Calculated properties

| crystal | symmetry | case | functional | remark | result | experimental value |
|---|---|---|---|---|---|---|
| Al2Cu4Ti3(10-11) surface | P63/mcm | - | DFT-r2SCAN | - | surface energy 1.93 J/m² | - |
| BaCuO2 | Cmcm | (101) surface | DFT-r2SCAN | - | surface energy 0.59 J/m² | - |
| Al2GaN3 | Cm | - | DFT-HSE06 | - | calculated least direct gap 4.71 eV; density 4.28 g/cm³; energy above competing phases 6 meV/atom | Al2GaN3 (alloy, P63mc): band gap 4.87 eV (film, optical transmittance and reflectance) |
| Cu6LuO8 | Fm-3m | - | r²SCAN+U+rVV10 | - | bulk modulus 148 GPa | - |
| W12Al7MnO48 | P1 | - | DFT-r2SCAN | the magnetic order is undecided | largest atomic moment 3.22 μB; magnetisation 0.04 T; lead of parallel spins over the best other order 0.0 meV per magnetic atom | - |
| TiRaO3(10-10) surface | R3m | - | r²SCAN+rVV10 | from the mean of two faces 0.5 eV apart | semilocal electron affinity 2.85 eV; semilocal ionisation energy 5.99 eV | - |
| PbCu2Y2 | P4/mbm | - | DFT-r2SCAN | - | formation energy -0.42 eV per atom | - |
| ZnAg2Y2 | Immm | - | r²SCAN+rVV10 | the magnetic order is undecided | net magnetic moment 0.09 μB per atom | - |